Calculated properties

Within r2SCAN, RbAu3S2 (space group P-3m1) is found to have an ε_elec from r2SCAN of 5.94.
Within r2SCAN, potassium hexachloroplumbate (space group P21/c) is found to have an ε_elec from r2SCAN of 2.88.
CsK2P (space group Fm-3m) was studied in r2SCAN, where its ε_elec from r2SCAN equals 5.81.
Na2MgC4 (space group I-42d) was studied in r2SCAN, where its ε_elec from r2SCAN equals 2.43.
cadmium diarsenide (space group Pna21) was studied in r2SCAN, where its ε_elec from r2SCAN equals 10.51. In experiments on CdAs2 (I4122), the electronic permittivity is 10 (high-frequency reflectivity).
Within r2SCAN, Sr2BN2(N3) (space group R-3m) is found to have an ε_elec from r2SCAN of 3.11.
Within r2SCAN, NaLiTe (space group Pnma) is found to have an ε_elec from r2SCAN of 4.82.
Within r2SCAN, TaTl3Po4 (space group I-43m) is found to have an ε_elec from r2SCAN of 11.07.
CuAlPN3 (space group C2221) was studied in r2SCAN, where its ε_elec from r2SCAN equals 5.42.
Within r2SCAN, LiScSe2 (space group P42/mmc) is found to have an ε_elec from r2SCAN of 7.38.
Within r2SCAN, Li5AlS4 (space group P21/m) is found to have an ε_elec from r2SCAN of 3.98.
villiaumite (sodium fluoride) was studied in r2SCAN, where its ε_elec from r2SCAN equals 1.82. When it is measured, the electronic permittivity is 1.74.
Within r2SCAN, lithium tetrafluoroborate (space group I41/a) is found to have an ε_elec from r2SCAN of 1.77.
Within r2SCAN, PTeO3F3 (space group Cc) is found to have an ε_elec from r2SCAN of 2.53.
Tl4CaBr6 (space group P4/mnc) was studied in r2SCAN, where its ε_elec from r2SCAN equals 4.72.
BaSbO3 (space group Fm-3m) was studied in r2SCAN, where its ε_elec from r2SCAN equals 6.03.
potassium hydrogen sulfate (space group Pna21) was studied in r2SCAN, where its ε_elec from r2SCAN equals 2.21.
Within r2SCAN, beryllium carbonate (space group Ama2) is found to have an ε_elec from r2SCAN of 2.39.
Li3AlP2 (space group I-42d) was studied in r2SCAN, where its ε_elec from r2SCAN equals 6.56.
rubidium auride (space group Pm-3m) was studied in r2SCAN, where its ε_elec from r2SCAN equals 5.56.
Zn2SiS4 (space group I-42m) was studied in r2SCAN, where its ε_elec from r2SCAN equals 5.12.
Sr2Ag2ZrS5 (space group C2/m) was studied in r2SCAN, where its ε_elec from r2SCAN equals 7.13.
Within r2SCAN, CaGeF6 (space group P42/mcm) is found to have an ε_elec from r2SCAN of 2.17.
Na3WO3F3 (space group R3) was studied in r2SCAN, where its ε_elec from r2SCAN equals 2.39.